Calculated properties

TaInSe2(11-20) slab [#187], 6.8 Å thick film | DFT (PBEsol) | work function 4.35 eV
tetradymite-type Sb2SeTe2 [#166], 2D form, 1L nanosheet | hybrid DFT (HSE06) | calculated band gap 0.98 eV [observed: bulk Sb2SeTe2 (R-3m): band gap 0.34 eV (296 K, optical transmission)]
ZrTi3GaAl3 [#6] | MACE-MPA-0 (machine-learned potential) | bulk modulus 117 GPa
ordered PtSe1.75Te0.25 [#8], 2D form, 1L nanosheet | PET-MAD-S 1.6 (machine-learned potential) (remark: doubtful: it includes the strain energy of another functional's geometry) | formation energy -0.42 eV per atom
YSc2N3(001) slab [#71], 9.8 Å thick film | DFT (PBEsol) | electron affinity 3.52 eV
gamma-titanium aluminide(110) slab, 16.0 Å thick film | DFT (PBEsol) (remark: doubtful: it includes the strain energy of another functional's geometry) | surface energy 1.83 J/m²
Hf2ZrTiO8 [I-4], La substituting for Zr, 1 in 4 | DFT (PBEsol) (remark: doubtful: the moment doesn't fit the electron count, so bands are partly filled on this k-mesh) | calculated widest gap near the Fermi level 3.455 eV | calculated gap between filled and empty levels 0.000 eV
In5P2As2Sb [I-4m2] | DFT-LDA | elastic constant C44 36.44 GPa | Poisson's ratio (Hill average) 0.300 | Vickers hardness (empirical estimate) 4.210 GPa | longitudinal speed of sound in a polycrystal 4.222 km/s | transverse speed of sound in a polycrystal 2.257 km/s | elastic Debye temperature 248.6 K
MoSSe [#186], 2D form, 1L nanosheet | SevenNet-l3i5+D3(BJ) (machine-learned potential) | cleavage energy 0.51 J/m²
In2AlP2As [P3m1], neutral P-on-In antisite (next to 3 As and 1 P), 24-atom cell | DFT (PBE) | calculated gap between filled and empty levels 0.000 eV
RuRh5(100) slab [#12], 22.7 Å thick film | DFT (PBE) | density of states within about 0.2 eV of the Fermi level 1.183 states/eV per atom
ordered Ge0.5Si2.5N4 [#82] | DFT (PBE) | lattice constant a 6.558 Å | lattice constant c 6.605 Å
Ga4SeS3 [Cm], sheet, 2 layers | r2SCAN+D3(BJ) | calculated smallest direct gap 2.394 eV
Na2ScCPO7 [P21/m] | TPSS | calculated widest gap near the Fermi level 4.738 eV | calculated gap between filled and empty levels 4.738 eV
Y2TiAlN4 [P-42m] | PET-MAD-S 1.6 (machine-learned potential) | bulk modulus 147 GPa
Li2Pt(11-20) slab [#191], 10.4 Å thick film | PET-MAD-S 1.6 (machine-learned potential) | surface energy 0.94 J/m²
alpha-zirconium monosilicide(001) slab, 5.3 Å thick film | DFT (PBEsol) | surface energy 2.49 J/m²
AlIn2GaTe2Se2 [C2] | DFT (r2SCAN) (remark: doubtful: it includes the strain energy of another functional's geometry) | formation energy -0.31 eV per atom
KHgSb [#194] | DFT (PBEsol) | calculated gap between filled and empty levels 0.000 eV
ordered HgS0.5Se0.5(11-20) slab [#156], 4.3 Å thick film | PBE+D3(BJ) | calculated band gap 1.52 eV
B2 ScRu(110) slab, 13.4 Å thick film | DFT (r2SCAN) (remark: doubtful: it includes the strain energy of another functional's geometry) | surface energy 1.97 J/m²
SnSi5C4Ge2 [#156], neutral Si antisite on the Ge site (3-fold site), 48-atom supercell | DFT (PBEsol) | density of states within about 0.4 eV of the Fermi level 0.156 states/eV per atom
β-silicon carbide | optB88-vdW (remark: doubtful: it includes the strain energy of another functional's geometry) | formation energy -0.28 eV per atom [observed: formation enthalpy -65.27 kJ/mol (β, 298.15 K)]
HfO2 (hafnia) [#12], (100) facet, 12.6 Å thick film | MACE-MPA-0 (machine-learned potential) | surface energy 1.62 J/m²